CsNa2TlI4 [P2/m] by r2SCAN+rVV10 → cell volume per atom 40.2 Å3/atom
C₈H₅F [#4] by r2SCAN+rVV10 → cell volume per atom 10.2 Å3/atom [observed: volume 10.96 Å³/atom (90 K, diffraction)]
Ga₂PdBr₆Cl₂ [#12] by r2SCAN+rVV10 → cell volume per atom 29.7 Å3/atom
W2Rh9Ga [P4/mmm] by r2SCAN meta-GGA → cell volume per atom 14.0 Å3/atom
Sn₄In₃AuBa₂ [#115] by r2SCAN meta-GGA → cell volume per atom 30.2 Å3/atom
Rh₂NiMgC [#123] by r2SCAN meta-GGA → cell volume per atom 12.3 Å3/atom
C₁₃H₉N₅O₅Zn [#15] by r2SCAN+rVV10 → cell volume per atom 9.5 Å3/atom
Au₇Mn [#139] by r2SCAN meta-GGA → cell volume per atom 17.3 Å3/atom
CaBa₂F₆ [#71] by r2SCAN meta-GGA → cell volume per atom 17.6 Å3/atom
Zn₂AuPd₂Sc [#164] by r2SCAN meta-GGA → cell volume per atom 15.7 Å3/atom
Pd₄Sr₂GeAs₃ [#115] by r2SCAN meta-GGA → cell volume per atom 19.9 Å3/atom
AuSr₂Ba [#160] by r2SCAN meta-GGA → cell volume per atom 48.5 Å3/atom
Ni₂Ca₂Si [#15] by r2SCAN meta-GGA → cell volume per atom 18.6 Å3/atom
Zr4SiC2P [P-6m2] by r2SCAN meta-GGA → cell volume per atom 16.1 Å3/atom
C₉H₁₃N₄NdO₉ [#2] by r2SCAN+rVV10 → cell volume per atom 8.9 Å3/atom
Ti₃Y₂O₉ [#62] by r2SCAN meta-GGA → cell volume per atom 11.7 Å3/atom
Ag₂W₂O₇ (silver pyrotungstate) [#2] by r2SCAN meta-GGA → cell volume per atom 13.7 Å3/atom [observed: volume 13.88 Å³/atom (diffraction)]
LaIrZn [Pnma] by r2SCAN meta-GGA → cell volume per atom 20.7 Å3/atom
Pt₂Co [#71] by r2SCAN meta-GGA → cell volume per atom 14.1 Å3/atom
Mn₂SrTlBr₈ [#147] by r2SCAN+U+rVV10 → cell volume per atom 33.5 Å3/atom
InBePO₄ [#33] by r2SCAN meta-GGA → cell volume per atom 12.8 Å3/atom
Al2Te2IBr [Cm] by r2SCAN+rVV10 → cell volume per atom 35.6 Å3/atom
NOClF4 [I4cm] by r2SCAN+rVV10 → cell volume per atom 13.7 Å3/atom
NaCu4Sb2 [R-3m] by r2SCAN meta-GGA → cell volume per atom 18.9 Å3/atom
VEuSrO₂Br₂ [#107] by r2SCAN+U → cell volume per atom 19.9 Å3/atom
Cr₂MoV₈ [#12] by r2SCAN meta-GGA → cell volume per atom 13.2 Å3/atom
In₃AgCa₃Si₂ [#189] by r2SCAN meta-GGA → cell volume per atom 23.3 Å3/atom
Cu₂YCeSi₂ [#164] by r2SCAN meta-GGA → cell volume per atom 19.5 Å3/atom
NbLiRb₂S₄ [#70] by r2SCAN+rVV10 → cell volume per atom 28.5 Å3/atom [observed: NbLiRb2S4 (P-1): volume 27.91 Å³/atom (diffraction)]
BaCuSb [I41md] by r2SCAN+rVV10 → cell volume per atom 28.5 Å3/atom
Sc2ZrNi4Ge2Si2 [Immm] by r2SCAN meta-GGA → cell volume per atom 14.4 Å3/atom
Zr3GeCN [P-3m1] by r2SCAN meta-GGA → cell volume per atom 15.0 Å3/atom